Calculated properties

Task: estimate the SCAN result for Fe4AlZr (F-43m) (1 + 1 superlattice).
Answer: total magnetic moment per atom 1.15 μ_B/atom

Task: estimate the GGA-PBEsol result for NiCoFe (P3m1).
Answer: total magnetic moment per atom 1.55 μ_B/atom
In experiments on Fe0.3333Co0.3333Ni0.3333 (alloy, Fm-3m), the saturation moment per atom is 1.7 μB (5 K, SQUID magnetometry).

Q: What does revPBE give for an isolated sheet of VSSe (two layers, parallel, Se over V)?
A: The total magnetic moment per atom is 0.20 μ_B/atom.

Q: What does GGA-PBEsol give for CoNiPtCu3 (P3m1) (2 + 2 superlattice) (remark: doubtful)?
A: The total magnetic moment per atom is 0.36 μ_B/atom.

Task: estimate the rSCAN result for PdPtFe2 (Pmmm).
Answer: total magnetic moment per atom 1.72 μ_B/atom

Task: estimate the GGA-PBEsol result for Cu3PtNiIr (P3m1) (1 + 1 superlattice).
Answer: total magnetic moment per atom 0.16 μ_B/atom

Q: What does GGA-PBEsol give for Al2IrCo (P4/mmm)?
A: The total magnetic moment per atom is 0.03 μ_B/atom.

Task: estimate the GGA-PBE result for A-type Gd2O3.
Answer: total magnetic moment per atom 2.80 μ_B/atom

Task: estimate the DFT-LDA result for an isolated sheet of VS2 (two layers, turned 180°, S over S).
Answer: total magnetic moment per atom 0.00 μ_B/atom

Q: What does DFT-LDA give for MoNbSSeTe2 (P3m1) (2 + 2 superlattice)?
A: The total magnetic moment per atom is 0.00 μ_B/atom.

Task: estimate the r²SCAN result for AlFe2W (Fm-3m).
Answer: total magnetic moment per atom 0.23 μ_B/atom

Task: estimate the DFT-LDA result for Sn2NiFeTi2 (P-4m2) (1 + 1 superlattice).
Answer: total magnetic moment per atom 0.26 μ_B/atom